Rh2GaB2 (No. 139)
functional: GGA-PBEsol
volume: 11 Å³/atom

ZnCdSn2P3As (No. 1), +1% (001) biaxial strain
functional: HSE06
volume: 25 Å³/atom

ScSbO4 (C2/m)
functional: HSE06
calculated minimum vertical band gap: 5.263 eV

InAl2As3 (No. 44), -3.6% (001) biaxial strain
functional: r²SCAN
unit-cell parameter a: 3.959 Å
unit cell dimension b: 11.88 Å
c-axis lattice parameter: 6.021 Å
theoretical density: 4.615 g cm⁻³
average nearest-neighbor distance ⟨d_NN⟩: 2.452 Å
shortest As–neighbor distance in the first coordination shell: 2.418 Å

Rb4TeSeS4 (Cm)
functional: WC
calculated minimum vertical band gap: 1.059 eV

MgZnSiS4 (No. 74)
functional: AM05
remark: doubtful: it includes the strain energy of another functional's geometry
heat of formation: -0.7 eV atom⁻¹

MgV2S6 (No. 12)
functional: r²SCAN
calculated E_g: 0.9 eV

monoclinic Cu2GeS3
functional: evGW0@r²SCAN
calculated minimum vertical band gap: 0.594 eV
lab value: band gap 1.59 eV (exciton photoluminescence)

Fe2Al3Ga (No. 5), +1% (001) biaxial strain
functional: r²SCAN
longest Ga–neighbour distance in the first coordination sphere: 2.721 Å
ε_⊥ (normal to the (001) plane): -0.470 %

TiNbZr4Zn6 (No. 139)
functional: OFR2
calculated E_g: 0.0 eV

NbVRu (No. 107)
functional: HSE06
volume: 15 Å³/atom

Mo3B4 (No. 71)
functional: GGA-PBEsol
volume: 9 Å³/atom

RbNaIn2Br4 (P2/m)
functional: r²SCAN+SOC
remark: doubtful
hole conductivity effective mass (directional harmonic mean): 1.389 mₑ

K2NaRhI4Br2 (No. 12)
functional: MACE-MPA-0+D3(BJ) (machine-learned potential)
volume: 34 Å³/atom

Fe2Co3Pt (No. 99)
functional: GGA-PBEsol
remark: doubtful: it relaxed to a cell whose proportions differ from the given one's by over 8%; without LO-TO splitting
highest-frequency Γ mode without LO–TO splitting: 288 1/cm

TiNiCuSi2 (No. 119)
functional: HSE06
remark: without LO-TO splitting
highest-frequency Γ mode without LO–TO splitting: 574 1/cm

GdPb3 (R-3m)
functional: SevenNet-l3i5 (machine-learned potential)
volume: 30 Å³/atom
lab value: GdPb3 (Pm-3m): volume 28.13 Å³/atom (diffraction)

bcc V, relaxed from bcc
functional: HSE06
calculated E_g: 0.0 eV
lab value: band gap 0 eV (a metal, no gap)

K3Mg2BiO6 (No. 12)
functional: r²SCAN-L
volume: 14 Å³/atom

Rb2ZrF4Cl2 (No. 12), in the Rb2TiF4Cl2 lattice
functional: r²SCAN
remark: without LO-TO splitting
highest-frequency Γ mode without LO–TO splitting: 564 1/cm

YCrO3 (No. 167)
functional: GGA-PBEsol
remark: not the ground state
maximum atom-resolved spin moment: 2.283 μB
lab value: YCrO3 (Pnma): ordered moment 2.96 μB (for Cr, 4.2 K)

Ba3NiO4 (R-3c), +1.2% uniaxial strain along [11-20]
functional: HSE06
maximum atom-resolved spin moment: 1.518 μB
E_strained − E_unstrained: 0.779 meV per atom
applied uniaxial stress (σ > 0 for tension): 1.103 GPa

Cd3SSe2 (No. 44)
functional: HSE06
calculated E_g: 1.7 eV

Al4NP2As (No. 8)
functional: MACE-MPA-0 (machine-learned potential)
incompressibility: 99 GPa